Calculated properties

Within DFT-PBEsol, CaYPd4Si2P2 (space group P4mm) (+1% uniaxial strain along [110]) is found to have a near-Fermi-level density of states (DOS, window half-width ≈ 0.2 eV) of 0.404 states/eV per atom, a strain energy Es of 0.444 meV atom⁻¹ and a tension-positive uniaxial stress of 0.939 GPa.
Within SevenNet-0 (machine-learned potential), Al3 Cu2 Pt1 (space group P4/mmm) is found to have a ΔHf of -0.49 eV/atom.
Ba2 O6 Sr1 W1 (space group C2/m) (+0.75% equibiaxial strain in (010)) was studied in PET-OMAD-S (machine-learned potential), where its volume per atom equals 15.7 Å^3/atom.
Ag1 Au1 Ni1 Sn2 (space group P3m1) was studied in hybrid DFT (HSE06), where its theoretical VBM–CBM gap equals 0.00 eV.
Al4 B1 P5 (space group I-4m2) (cell parameters taken from Ga4BP5) was studied in DFT (r2SCAN), where its mean nearest-neighbour (NN) spacing equals 2.267 Å and its average distance from the Al site to its 4 nearest neighbors equals 2.328 Å.
Re1 S1 Te1 (space group Cm) was studied in r²SCAN+rVV10, where its theoretical VBM–CBM gap equals 0.00 eV.
Within DFT-PBEsol, pyrochlore Bi2Sn2O7 (space group Fd-3m) (+2% uniaxial deformation along [110]) is found to have a lowest photon energy hν with α ≥ 10 μm⁻¹ of 3.426 eV, a reflectance at 589 nm of 20.66 %, a refractive index at 589 nm of 2.667, an extinction coefficient at 589 nm of 0.000, a refractive index at 193 nm of 1.619 and an extinction coefficient at 193 nm of 1.844.
Within GFN1-xTB (tight binding), h-BN (space group P63/mmc) (-3.6% uniaxial strain along [1-100], other dimensions held) (remark: doubtful) is found to have a harmonic mean of the directional hole effective masses of 1.209 m_e.
Within DFT (r2SCAN), Al2 Ga2 N1 P3 (space group Cm) is found to have a volume per atom of 17.5 Å^3/atom.
Within DFT-PBEsol, Ni2MnSb (space group P4/mmm) is found to have a net spin moment of 0.98 Bohr magnetons per atom. As measured, Ni2MnSb (Fm-3m) has a saturation moment per atom of 0.805 μB (low-temperature magnetization).
Cr1 Fe5 Si2 (space group I4/mmm) was studied in DFT-PBEsol (remark: doubtful), where its transverse wave speed cT in a polycrystalline solid equals 3.930 km s⁻¹ and its θD^el equals 598.0 K.
Within DFT-PBEsol, tetragonal SrSnO3 (space group I4/mcm) (at p = 6 GPa) is found to have a median of the optical transition energies of 8.967 eV.
Within DFT (r2SCAN), Ti2GaC MAX phase (space group P63/mmc) is found to have a volume per atom of 13.6 Å^3/atom.
Ge4SiC (space group P3m1) (-1% biaxial strain in the (0001) plane) was studied in GFN1-xTB (tight binding), where its theoretical VBM–CBM gap equals 0.00 eV.
Within DFT (r2SCAN), Mn1 Nd2 O4 (space group I4/mmm) (cell parameters taken from Nd2CuO4) (remark: doubtful: a control may not isolate what it is meant to, or may not be quite as described) is found to have a near-Fermi-level density of states (DOS, window half-width ≈ 0.2 eV) of 1.348 states/eV per atom, a spin polarization near the Fermi level of 83.39 % and a maximum atom-resolved spin moment of 4.182 Bohr magnetons.
Co1 Hf5 Mn4 (space group P4/mmm) (cell parameters taken from Ti5Mn4Co) was studied in DFT-PBEsol, where its near-Fermi-level density of states (DOS, window half-width ≈ 0.2 eV) equals 0.874 states/eV per atom.